Simulation summary

Calculations on a (10-10)-oriented slab of ZnTe (about 11 Å thick, with S for the outermost Te) with HSE06@PBE yield an electron affinity of 3.94 eV.
With PBE, we obtain for ordered ZnS0.5Se0.5(10-10) surface (space group P63mc) (6.8 Å film) an electron affinity of 4.07 eV.
With HSE06@PBE, we obtain for a 2D sheet of Bi2Te3 (space group R-3m) (3 layers) an electron affinity of 4.29 eV. When Bi2Te3 (R-3m) is measured, the electron affinity is 5.2 eV.
Calculations on the (100) surface of YSc5N6 (space group C2/m) (9.6 Å film) with LDA yield an electron affinity of 3.40 eV.
With HSE06, we obtain for Hf-site Nb (Nb(Hf)) (next to 1 S and 5 Se) in a sheet of ZrHf2S2Se4 (1 in 6) an electron affinity of 5.13 eV.
Calculations on the (100) surface of β-AlGaO3 (space group C2/m) (11.8 Å film) with PBEsol yield an electron affinity of 3.95 eV.
With revPBE+D3(BJ), we obtain for a 2D sheet of Sn2NBr (space group Pmn21) (2 layers) an electron affinity of 4.99 eV.
Calculations on rocksalt AgBr(001) surface (11.7 Å film) with r²SCAN yield an electron affinity of 4.29 eV. Experimentally, AgBr (Fm-3m) has an electron affinity of 3.5 eV.
With LDA, we obtain for the (11-20) surface of HgZnTe2 (space group R3m) (6.7 Å film) an electron affinity of 3.95 eV.
Calculations on a (110)-oriented slab of MgO (about 10 Å thick, with Zn for the outermost Mg) with r²SCAN yield an electron affinity of 4.16 eV.
Calculations on ordered Sn0.5Ge0.5(11-20) surface (space group R-3m) (8.8 Å film, hydrogen-capped) with PBE yield an electron affinity of 4.26 eV.
With HSE06@PBE, we obtain for a 2D sheet of WSeS (space group C2/m) (3 layers) an electron affinity of 3.48 eV.
With HSE06@PBE, we obtain for InNaSeTe(100) surface (space group C2/m) (4.0 Å film) an electron affinity of 3.33 eV.
With PBEsol, we obtain for cubic GaN(110) surface (9.7 Å film) an electron affinity of 4.22 eV. In the lab, GaN (wurtzite, P63mc) shows an electron affinity of 4.1 eV (298 K).
Calculations on gamma-AlH3(010) surface (11.0 Å film) with PBEsol+D3(BJ) yield an electron affinity of 3.52 eV.
Calculations on the (11-20) surface of InBAsBi (space group R3m) (4.1 Å film) with r²SCAN yield an electron affinity of 3.97 eV.
With HSE06@PBE, we obtain for MgSiN2(11-20) surface (space group P3m1) (7.8 Å film) an electron affinity of 2.77 eV.
Calculations on rutile GeO2(001) surface (7.3 Å film) with MS2 yield an electron affinity of 6.61 eV.
Calculations on YKS2(11-20) surface (space group R-3m) (4.1 Å film) with HSE06@PBE yield an electron affinity of 1.93 eV.
Calculations on a 2D sheet of tungstenite (WS2) (space group P63/mmc) (4 layers) with optB88-vdW yield an electron affinity of 4.21 eV. Measurements on WS2 (R3m) find an electron affinity of 3.62 eV (film, 1 layer, inverse photoemission with UPS).
With PBEsol, we obtain for WPbS4(001) surface (space group I41/a) (11.6 Å film) an electron affinity of 5.21 eV.
With AM05, we obtain for MgSrSeTe(11-20) surface (space group R3m) (4.3 Å film) an electron affinity of 2.15 eV.
Calculations on a 2D sheet of ordered In0.5Ga0.5Se (space group P3m1) (3 layers) with rev-vdW-DF2 (remark: doubtful) yield an electron affinity of 5.20 eV.
Calculations on ordered Ga0.75Al0.25N(010) surface (space group Cm) (7.9 Å film) with HSE06@PBE yield an electron affinity of 3.44 eV.
With PBE, we obtain for Hf2S3O(001) surface (space group P21) (19.7 Å film) an electron affinity of 3.72 eV.
Calculations on the (100) surface of ZrO2 (space group Pca21) (5.3 Å film) with PBE (remark: doubtful: the cells may differ in a second way, such as a distortion that only some of them made, so their differences needn't come from the stated change) yield an electron affinity of 3.52 eV. Experiment gives ZrO2 (phase not stated) an electron affinity of 2.5 eV.
With r²SCAN, we obtain for TaLaBa2O6(010) surface (space group C2/m) (6.0 Å film) an electron affinity of 1.97 eV.
With PBE+D3, we obtain for the (11-20) surface of Ga3AlAs2Sb2 (space group P3m1) (10.5 Å film) an electron affinity of 3.77 eV.
With PBE, we obtain for Si2CGe(100) surface (space group Pmn21) (6.9 Å film) an electron affinity of 4.44 eV.
With PW91, we obtain for TaBiTe4(100) surface (space group Pmn21) (7.8 Å film) an electron affinity of 4.17 eV.
Calculations on the (11-20) surface of InGa4As5 (space group R3m) (8.1 Å film) with PBEsol yield an electron affinity of 4.01 eV.
Calculations on the (010) surface of SnSi2 (space group Imm2) (12.3 Å film, hydrogen-capped) with HSE06@PBE yield an electron affinity of 3.58 eV.